DFT results

At the PET-MAD-S 1.6 (machine-learned potential) level, orthorhombic niobium oxide (Nb2O5) in Pmmn, #59 shows a κl,avg (300 K) of 8.082 W/(m·K) and an isotropic average of the lattice thermal conductivity tensor at 300 K in the absence of isotopic disorder of 8.088 W/(m·K). Experiment gives Nb2O5 (amorphous) a thermal conductivity of 1.1 W/(m K) (film, 298 K, after heating to 500 C, picosecond thermoreflectance). According to rVV10, SnHfSSe3 in P3m1 (remark: doubtful: the gap is so narrow that the bands may be inverted) has a hole effective mass (harmonic mean over directions) of 0.282 m_0. According to PBEsol, tetragonal iron copper sulfide (FeCu4S4) in I-42m, #121 (+3% axial strain in the [001] direction) has a density of states N(E) averaged over approximately EF ± 0.2 eV of 0.350 states/eV per atom, a spin polarisation in the vicinity of the Fermi level of 86.64 %, a maximum local spin moment of 2.913 μB, a ΔE vs. the undeformed cell of 3.112 meV atom⁻¹ and a uniaxial stress (tension positive) of 2.096 GPa. At the GW (G₀W₀@r2SCAN) level, orthorhombic CsInNbTe4Tl in I222, #23 shows a theoretical Eg of 2.1 eV. At the LDA level, tetragonal As3Ga6P2Sb in P-4m2, #115 ((001)-plane biaxial strain: +1%) shows a theoretical Eg of 0.2 eV. At the r2SCAN+rVV10 level, monoclinic Pb4SSeTe2 in Pm, #6 shows a formation energy of -0.5 eV per atom. According to PBEsol, hexagonal lithium strontium copper antimonide (LiSr2CuSb2) in P-6m2, #187 (remark: doubtful) has an average high-frequency dielectric constant of 13.88, a κl,avg (300 K) of 2.955 W/(m·K), a basal-plane (⊥ c) lattice thermal conductivity at T = 300 K of 3.321 W/(m·K), a c-axis lattice thermal conductivity at 300 K of 2.221 W/(m·K), an isotropic average of the lattice thermal conductivity tensor at 300 K in the absence of isotopic disorder of 2.989 W/(m·K) and a long-wavelength index of refraction (isotropic average) of 3.725. At the HSE06 level, monoclinic Al2La2SSe3 in Pm, #6 shows an atomic volume of 23 Å^3/atom. At the r2SCAN+rVV10 level, orthorhombic niobium rhenium molybdenum selenide (NbReMo2Se8) in Pmm2, #25 shows a density of states N(E) averaged over approximately EF ± 0.4 eV of 0.402 states/eV per atom. According to MS-PBEl, triclinic Au2CuGa3Sn3Zr3 in P-1, #2 has a density of states N(E) averaged over approximately EF ± 0.4 eV of 0.400 states/eV per atom. According to PBEsol, hexagonal lithium barium phosphide (LiBaP) in P-6m2, #187 (remark: doubtful) has an average high-frequency dielectric constant of 9.597 and a long-wavelength index of refraction (isotropic average) of 3.098. According to LDA, hexagonal zirconium nickel germanide (ZrNi2Ge) in P63/mmc, #194 has an atomic volume of 14 Å^3/atom. According to PBEsol, monoclinic strontium calcium cadmium oxide (SrCaCd4O6) in C2, #5 has a bulk modulus B of 126 GPa. According to PBEsol, hexagonal C2N3Ru2W3 in P-6m2, #187 has a formation energy of 0.1 eV per atom. At the rVV10 level, monoclinic titanium mercury chloride (Ti2HgCl4) in C2/m, #12 (remark: without LO-TO splitting) shows a highest Γ-point phonon frequency of 382 cm⁻¹. According to LDA, Mn2InSbO6 in R3 (remark: not the ground state) has a magnetic moment per atom of 1.0 Bohr magnetons per atom. At the BEEF-vdW level, TaIrSi in F-43m shows a bulk modulus B of 210 GPa. At the revTPSS level, trigonal CNNbTi in P-3m1, #164 shows a density of states N(E) averaged over approximately EF ± 0.2 eV of 0.365 states/eV per atom. According to r2SCAN+SOC, orthorhombic AgSSeY in Cmm2, #35 has a formation energy of -1.5 eV per atom. According to PBEsol, tetragonal Ti4WZn3 intermetallic in P4/mmm, #123 has a density of states N(E) averaged over approximately EF ± 0.2 eV of 0.708 states/eV per atom, an arithmetic mean of the Voigt and Reuss shear moduli of 61.11 GPa, an E_VRH of 159.8 GPa, a C11 of 192.8 GPa, a C12 of 127.3 GPa and a C13 of 110.3 GPa. At the PBEsol level, rhombohedral Nb2W5 intermetallic in R-3m, #166 (remark: without LO-TO splitting) shows a highest Γ-point phonon frequency of 244 cm⁻¹. At the r²SCAN level, orthorhombic Y2PtCu intermetallic in Amm2, #38 shows a resistivity ρ at 300 K of 20 μΩ-cm. At the SCAN level, rhombohedral scandium carbide (Sc2C) in R-3m, #166 shows a density of states N(E) averaged over approximately EF ± 0.4 eV of 0.625 states/eV per atom. According to HSE06, tetragonal GeN2Na2 in I4/mmm, #139 ((100)-plane biaxial strain: +0.75%) has an atomic volume of 17 Å^3/atom. According to PET-MAD-S 1.6 (machine-learned potential), orthorhombic CGe3Si3Sn in Pmm2, #25 has a formation energy of 0.2 eV per atom. At the Stillinger-Weber (force field) level, rhombohedral Cd4S6SeZn3 in R3m, #160 ((0001)-plane biaxial strain: +1%) shows a ΔE vs. the undeformed cell of 2.083 meV atom⁻¹ and an average in-plane stress (tensile positive) of 1.440 GPa. According to HSE06, rhombohedral calcium aluminum titanium oxide (CaAl2TiO6) in R3, #146 has a theoretical Eg of 5.0 eV. According to PET-MAD-S 1.6 (machine-learned potential), TaMoC2 in P-6 has an arithmetic mean of the Voigt and Reuss shear moduli of 136.2 GPa, an E_VRH of 352.4 GPa, a C11 of 431.1 GPa, a C12 of 255.2 GPa, a C13 of 132.5 GPa and a C33 of 669.8 GPa. At the HSE06 level, orthorhombic rubidium sodium hydride (RbNa2H3) in Immm, #71 shows a cell parameter a of 3.883 Å, a b lattice parameter of 4.762 Å, a length of lattice vector c of 11.99 Å, a ρ of 2.013 g/cm3, an average nearest-neighbour interatomic distance of 2.420 Å and a smallest first-neighbour distance of sodium of 2.267 Å. At the TASK level, trigonal IPTe in P3m1, #156 (remark: doubtful) shows a me* of 0.28 m_0. At the PET-OMAD-S (machine-learned potential) level, indium phosphide (InP) shows an arithmetic mean of the Voigt and Reuss shear moduli of 31.61 GPa, an E_VRH of 81.32 GPa, a C11 of 90.39 GPa, a C12 of 49.95 GPa, a C44 of 42.64 GPa and a Voigt-Reuss-Hill Poisson ratio ν_VRH of 0.286. Measurements on it find a shear modulus of 36.5 GPa (zincblende, isotropic polycrystal average), a Young's modulus of 89 GPa, a C11 of 102.2 GPa (zinc blende, 300 K), a C12 of 56.1 GPa, a C44 of 46 GPa (single crystal, 298 K) and a Poisson's ratio of 0.37 (zincblende, single crystal, 300 K, stress and strain within (111) plane, derived from measured elastic constants, ultrasound velocity). At the rVV10 level, monoclinic O3PdTe in P21/m, #11 ((001)-plane biaxial strain: +1%) shows a theoretical Eg of 0.6 eV.